formula & space group & system & lab value & method & remark & V/N [Å³ per atom] \\
\hline
MoSSe & P3m1, No. 156 & - & - & GFN1-xTB (tight binding) & doubtful: it relaxed to a cell whose proportions differ from the given one's by over 8% & 19.0 \\
CuCaBaGe & R3m, No. 160 & - & - & HSE06 & - & 33.6 \\
Al$_4$Te$_2$SeS & R3m, No. 160 & - & - & vdW-DF-C09 & - & 26.9 \\
MgBa$_2$SeO$_6$ & Fm-3m, No. 225 & - & - & PET-OMat-S (machine-learned potential) & - & 13.2 \\
zinc-blende ZnS & F-43m & -1% uniaxial strain along [001] & unstrained ZnS (F-43m): volume = 19.09 Å³/atom (diffraction) & PET-MAD-S 1.6 (machine-learned potential) & - & 19.5 \\
Ce2FeCo3P4 & C222 & - & - & MACE-MPA-0 (machine-learned potential) & - & 14.2 \\
MAX-phase InZr$_2$N & - & +0.75% uniaxial strain along [0001] & - & r²SCAN+SOC & - & 17.5 \\
V2MoCr & Fm-3m & - & - & PET-OMAD-S (machine-learned potential) & - & 13.0 \\
Zn$_{10}$PtPd & C2/m, No. 12 & - & - & HSE06 & - & 14.4 \\
Ti$_2$Zr$_3$VN$_6$ & P-3m1, No. 164 & - & - & HSE06 & - & 10.5 \\
InSc$_3$N$_4$ & C2/m, No. 12 & - & - & PET-OMAD-S (machine-learned potential) & - & 11.5 \\
Mg$_6$Ni$_3$RhCo$_2$ & Immm, No. 71 & - & - & r2SCAN & - & 13.7 \\
Cs2Pd2PtSe4 & Fmmm & +1.5% biaxial strain in the (010) plane & - & r²SCAN+D3(BJ) & - & 28.9 \\
PbSnCd$_2$As$_4$ & I-42m, No. 121 & - & - & BEEF-vdW & - & 31.1 \\
ScNb2Mo & Immm & - & - & vdW-DF3-opt1 & - & 17.9 \\
SnNi$_2$Nb & Fm-3m, No. 225 & - & volume = 14.58 Å³/atom (diffraction) & LDA & - & 14.0 \\
NbAlBa$_2$O$_6$ & Fm-3m, No. 225 & - & - & PBEsol & - & 12.5 \\
thortveitite-type Sc$_2$Ge$_2$O$_7$ & C2/m, No. 12 & - & - & MACE-MPA-0+D3(BJ) (machine-learned potential) & - & 12.6 \\
RhMg$_2$ & C2/m, No. 12 & - & - & OFR2 & - & 16.6 \\
Al$_4$NiGe & P4/mmm, No. 123 & - & - & LDA & - & 16.3 \\
AgZnBa$_2$N & P4/mmm, No. 123 & - & - & r2SCAN & - & 26.0 \\
Ca$_4$PNBr$_2$ & P2/m, No. 10 & - & - & r2SCAN & - & 23.8 \\
Ga$_3$InPSb$_3$ & Cm, No. 8 & - & - & MACE-MPA-0 (machine-learned potential) & - & 23.6 \\
Hg$_4$STe$_3$ & P3m1, No. 156 & - & - & PET-MAD-S 1.6 (machine-learned potential) & - & 33.2 \\